First-principles data

Sn7Se5Te2 (space group R-3m, No. 166) / HISS / volume: 28.4 Å^3/atom
alpha-gallium oxide / r²SCANh / volume: 9.5 Å^3/atom; vs measured: Ga2O3 (C2/m): volume = 10.44 Å³/atom (273 K, diffraction)
CdInGaSe2Te2 (space group C2, No. 5) / AM05 / volume: 31.0 Å^3/atom
ZrNiCuAl (space group F-43m, No. 216) / TPSS / volume: 14.4 Å^3/atom
ordered Hg0.25Cd0.75S0.25Se0.75 (space group Cm, No. 8) / LDA / volume: 26.8 Å^3/atom
Sn3Se4Te2 (space group P3m1, No. 156) / rVV10 / volume: 28.9 Å^3/atom
AsSeCl (space group P3m1, No. 156), at 4 GPa / LDA / volume: 20.7 Å^3/atom
EuSnSeTe (space group R-3m, No. 166) / PBEsol / volume: 29.6 Å^3/atom
ordered TiIn0.5Ga0.5 (space group P4/mmm, No. 123) / optB86b-vdW / volume: 17.0 Å^3/atom
Al2B (space group P-3m1, No. 164) / PET-OMat-S (machine-learned potential) / volume: 12.8 Å^3/atom
Mg2BeO3 (space group Cc) / r²SCAN+D3(BJ)-ATM / volume: 9.9 Å^3/atom
potassium hexafluorotitanate (space group Fm-3m, No. 225) / LDA / volume: 13.9 Å^3/atom; vs measured: K2TiF6 (P-3m1): volume = 14.63 Å³/atom (diffraction)
LiTaOsSi (space group F-43m) / MS2 / volume: 13.6 Å^3/atom
Ni2CuAl (space group I4/mmm, No. 139) / MACE-MPA-0 (machine-learned potential) / volume: 11.7 Å^3/atom
TiV3 (space group P4/nmm, No. 129) / PBEsol / volume: 13.9 Å^3/atom
GaAl3Sb3As (space group Pmm2) / PBEsol / volume: 27.4 Å^3/atom
ordered In0.75Al0.25Sb0.25As0.75 (space group Pm, No. 6) / r2SCAN / volume: 28.5 Å^3/atom
CdGaAlSSe3 (space group P1, No. 1) / r2SCAN / volume: 25.3 Å^3/atom
YTaAs (space group I4/mmm, No. 139), +2.25% biaxial strain in the (001) plane / MS-B86bl / volume: 21.0 Å^3/atom
Zr3Se2 (space group I4/mmm, No. 139) / HSE06+D3(BJ) / volume: 20.0 Å^3/atom
Ga3NO3 (space group R-3m, No. 166) / r2SCAN / volume: 10.2 Å^3/atom
MgSn2S3 (space group Immm, No. 71) / HSE06 / volume: 22.5 Å^3/atom
V5Ge (space group Cmmm, No. 65) / r²SCAN+D3(BJ)-ATM / volume: 13.2 Å^3/atom
Li2In (space group Cmcm, No. 63) / vdW-DF3-opt1 / volume: 18.0 Å^3/atom
ordered PbS0.375Se0.125Te0.5 (space group R-3m, No. 166) / rev-vdW-DF2 / volume: 32.0 Å^3/atom
IrCuAl2 (space group Cmme, No. 67) / LDA / volume: 12.9 Å^3/atom
TaPd3Si2 (space group P4/mmm, No. 123) / HSE06 / volume: 14.6 Å^3/atom
LiAgTa2Se6 (space group R3, No. 146) / MACE-MPA-0 (machine-learned potential) / volume: 22.9 Å^3/atom
15R-zinc sulfide, -1.5% uniaxial strain along [1-100] / r2SCAN / volume: 19.5 Å^3/atom; vs measured: unstrained ZnS (15-layer polytype, R3m): volume = 19.85 Å³/atom (diffraction)
Pb2SnSe3 (space group Immm, No. 71) / MACE-MPA-0 (machine-learned potential) / volume: 29.4 Å^3/atom
Ti2NbZn (space group Cmmm, No. 65) / HSE06 / volume: 16.6 Å^3/atom
ordered Sn0.25Si0.75 (space group P3m1, No. 156), -2% uniaxial strain along [0001] / r2SCAN / volume: 23.1 Å^3/atom